{"compound": "KPt2S3", "space_group": "R-3m, no. 166", "system": "F atom occupying a S lattice site, at the allowed chemical potentials that minimize its formation energy", "method": "r2SCAN with HSE06 band edges", "E_form (EF at midgap) [eV]": 2.52}
{"compound": "chalcopyrite cadmium tin diarsenide", "system": "As self-interstitial", "method": "DFT-HSE06", "E(+1/0) - E_VBM [eV]": 0.28, "E_CBM - E(+1/0) [eV]": 0.00}
{"compound": "C12H12HoNaO12", "space_group": "C2221", "system": "(110) surface, ending in 2 H (out of H2O) over O (out of H2O) and H", "method": "r2SCAN+rVV10", "remark": "4f levels left out", "position of filled surface states above the valence band edge [eV]": 0.10, "isotropic surface stress f (tensile positive) [N/m]": 0.4}
{"compound": "ordered Hf0.5Zr0.5O2", "space_group": "Pc, no. 7", "system": "H-Sr pair (H_i–Sr_Hf), ordered alloy", "method": "DFT-HSE06", "remark": "the host may rearrange around Sr_Hf–H_i(+2); the host may rearrange around Sr_Hf(+2)", "Eb (positive means attraction) for Fermi level at the host's own trapped hole's level [eV]": -0.04}
{"compound": "beta-trisilicon tetranitride", "space_group": "P63/m, no. 176", "system": "As atom occupying a Si lattice site", "method": "r2SCAN with HSE06 band edges", "remark": "further charges may be stable", "zero-phonon line for electron capture in charge state 0 [eV]": 3.13, "Franck-Condon shift dFC for capture of an electron by a center of charge 0 [eV]": 2.16, "mean phonon energy of the q → q − 1 electron-capture transition with q = 0 [meV]": 61, "classical energy barrier to non-radiative electron capture by the defect in charge state 0 [eV]": 0.11, "peak emission energy Eem for electron capture at charge 0 (if radiative) [eV]": 0.97, "spectral width of the emission at T = 300 K (e⁻ capture, initial q = 0) [eV]": 0.94}
{"compound": "SrIr2B2", "space_group": "Fddd, no. 70", "system": "(001) surface plane, outermost layer Ir, subsurface SrB2", "method": "DFT-r2SCAN", "displacement of surface iridium atoms away from the middle of the slab [angstrom]": -0.26}
{"compound": "MgTeO4", "space_group": "P2/c, no. 13", "system": "N atom occupying an O lattice site, on the 4g position, fractional coordinates 0.28, 0.4, 0.07", "method": "r2SCAN with HSE06 band edges", "remark": "further charges may be stable", "photoluminescence linewidth at 300 K for recombination of a valence-band hole with the defect in charge state -1 [eV]": 0.66}
{"compound": "gamma-tellurium(IV) oxide", "space_group": "P212121, no. 19", "system": "Te self-interstitial, at the allowed chemical potentials that minimize its formation energy", "method": "r2SCAN with HSE06 band edges", "E_f(q = -2, EF = E_VBM) [eV]": 9.25}
{"compound": "ordered Si0.5Ge0.5", "system": "Fe_i diffusion, ordered zinc-blende, charge state +1, unpaired electrons: 3", "method": "RPA+ on HSE06's orbitals", "remark": "The search reached its limit of time before it had tried every likely hop, so a lower path is likelier than usual", "energy barrier for migration in three dimensions [eV]": 0.59}
{"compound": "ordered Hg0.25Cd0.75Te", "space_group": "I-42m, no. 121", "system": "antisite Te on the Cd sublattice, Wyckoff site 2b, x = 0, y = 0, z = 0.5", "method": "r2SCAN+rVV10 with HSE06 band edges", "spectral width of the emission at T = 300 K (e⁻ capture, initial q = +1) [eV]": 0.34}
{"compound": "W3Se4S2", "space_group": "P-6m2, no. 187", "system": "Sm atom occupying a W lattice site, at (0, 0, 0), Wyckoff 1a", "method": "r2SCAN+rVV10 with HSE06 band edges", "remark": "further charges may be stable; The perfect crystal gains by a distortion that a defect or a carrier set off in another calculation, so it is probably unstable at 0 K, and these numbers are for the undistorted form; 4f levels left out", "E(0/−1) - E_VBM [eV]": 0.11, "E_CBM - E(0/−1) [eV]": 0.96}
{"compound": "NiRh3Ga2", "space_group": "P-3m1, no. 164", "system": "(10-10) surface plane, outermost layer half a layer of NiRh, subsurface RhGa", "method": "DFT-r2SCAN", "isotropic surface stress f (tensile positive) [N/m]": 1.9}
{"compound": "La2Fe2S5", "space_group": "Cmc21", "experiment": "volume 20.85 Å³/atom (diffraction)", "method": "DFT-r2SCAN", "cell volume per atom [Å³/atom]": 20.7}
{"compound": "zinc-blende CdTe", "space_group": "F-43m", "system": "P on Te's site", "method": "DFT-HSE06", "remark": "the host may rearrange around P_Te(+1)", "E(+1/−1) - E_VBM [eV]": 0.13, "E_CBM - E(+1/−1) [eV]": 1.38}
{"compound": "m-zirconium(IV) oxide", "system": "Ti-Si pair (Ti_Zr–Si_Zr)", "method": "PBE0", "remark": "the host may rearrange around Si_Zr–Ti_Zr(+3); the host may rearrange around Ti_Zr(+2)", "Eb (positive means attraction) for Si_Zr^• + Ti_Zr^•• ⇌ (Si_Zr–Ti_Zr)^••• [eV]": 0.39}
{"compound": "Ba3Al3As5", "space_group": "R-3c", "system": "La on Ba's site, site 6a at 0 0 0.25, in the growth that favours it most", "method": "r2SCAN+rVV10 with HSE06 band edges", "E_f(q = +1, EF = E_VBM) [eV]": -0.41}
{"compound": "Al4SbAs3", "space_group": "P-43m", "system": "(100) surface, ending in half a plane of Al over 2 As, from the bulk band edges", "method": "r2SCAN+rVV10", "EA [eV]": 4.65}
{"compound": "ordered Mg0.5Zn0.5Se", "space_group": "P-4m2, no. 115", "system": "(100) surface plane, outermost layer ZnSe, subsurface MgSe, from the bulk band edges", "method": "DFT-HSE06", "ionization potential (IP) [eV]": 6.80}
{"compound": "LuOBr", "space_group": "P4/nmm", "system": "(001) surface, ending in Br over Lu, from the bulk band edges", "method": "DFT-HSE06", "ionization potential (IP) [eV]": 7.87}
{"compound": "hexagonal gallium mononitride", "system": "Li-Ca pair (Li_Ga–Ca_Ga)", "method": "DFT-r2SCAN", "remark": "the host may rearrange around Ca_Ga–Li_Ga(0)", "metastable E(0/−1) - E_VBM [eV]": 0.76}
{"compound": "Rb2SrThS4", "space_group": "P2/m, no. 10", "system": "H interstitial, at the allowed chemical potentials that minimize its formation energy", "method": "r2SCAN+rVV10 with HSE06 band edges", "E_form (EF at midgap) [eV]": 1.18}
{"compound": "MnIr2Te6", "space_group": "C2/m", "system": "(001) surface, ending in half a plane of Mn over Te", "method": "DFT-r2SCAN", "site-projected magnetic moment of the outermost Mn atoms [μ_B]": 3.87}
{"compound": "MnGa3", "space_group": "P42/mnm, no. 136", "system": "(111) surface plane, outermost layer half a layer of Ga, subsurface Ga", "method": "DFT-r2SCAN", "site-projected magnetic moment of the outermost Mn atoms [μ_B]": 3.21}
{"compound": "o'-P2O5", "space_group": "Pnma", "system": "C on O's site, site 8d at 0.13 0.0 0.29", "method": "r2SCAN+rVV10 with HSE06 band edges", "E(−1/−2) - E_VBM [eV]": 5.04, "E_CBM - E(−1/−2) [eV]": 2.40}